Simulation summary

1. monoclinic OsIrS4 (P2/m), under 1.5 GPa pressure: DFT (LDA) cell volume per atom 16.1 A^3/atom
2. rhombohedral B2NAs (R3m): PET-MAD-S 1.6 (machine-learned potential) cell volume per atom 9.8 A^3/atom
3. Hf2Sn2S7Te (Cm): DFT (PBEsol) cell volume per atom 23.8 A^3/atom
4. tetragonal MnFePd3Ni3 (P-4m2): PET-OMat-S (machine-learned potential) cell volume per atom 13.0 A^3/atom
5. hexagonal LaAl3C3 (P63/mmc): PET-OMat-S (machine-learned potential) cell volume per atom 13.6 A^3/atom
6. rhombohedral Zn2SSe (R3m): DFT (PBEsol) cell volume per atom 20.8 A^3/atom
7. ScTaZnAs (Pmmn): DFT (r2SCAN) cell volume per atom 18.7 A^3/atom
8. triclinic silica (SiO2) (P1): DFT (PBEsol) cell volume per atom 17.3 A^3/atom [measured: volume 14.74 Å³/atom (diffraction)]